Benchmark for K3PdH3 (P42/mnm)

### Volume
| source | value | notes |
|---|---|---|
| r2SCAN meta-GGA | 21.15 Å³/atom | calculated |
| measured | 21.54 Å³/atom | diffraction |